CdCl2-type NiCl₂
functional: HSE06+D3
remark: D3 may have made this false; in its own antiferromagnetic order
magnetization M: 0.00 μB per atom

TlCr₅Se₈ (space group C2/m)
functional: revPBE+D3
remark: D3 may have made this false
computed minimum vertical gap between the valence and conduction bands: 0.58 eV

MgB₄ (space group Pnma)
functional: r²SCAN
volume per atom: 8.9 A^3/atom
observed: volume 9.04 Å³/atom (diffraction)

Zn₂GeO₄ (space group R3̄), with r2SCAN cell and atomic positions
functional: HSE06 with spin-orbit coupling
computed energy band gap: 4.07 eV
observed: band gap 4.68 eV

K4Nb6O17 (space group Pna21), on the r2SCAN structure
functional: HSE
computed minimum vertical gap between the valence and conduction bands: 4.32 eV
observed: band gap 3.3 eV (approximate value)

PtTe (space group R3̄m)
functional: vdW-DF-cx
lattice parameter a: 3.973 angstrom
c: 19.905 angstrom
observed: a = 3.963, c = 19.983 Å (ZrCl type, monoclinic structure described in idealised rhombohedral symmetry, hexagonal axes)

orthorhombic K₂SO₄
functional: r²SCAN0
remark: without LO-TO splitting
highest optical phonon frequency at Γ: 1218 1/cm
observed: highest zone-centre phonon 1146 cm⁻¹ (powder, Raman)

Na2O (space group Fm-3m)
functional: revTPSS
formation energy: -1.20 eV atom⁻¹
observed: formation enthalpy -99.4 kcal/mol (anti-fluorite, 298 K)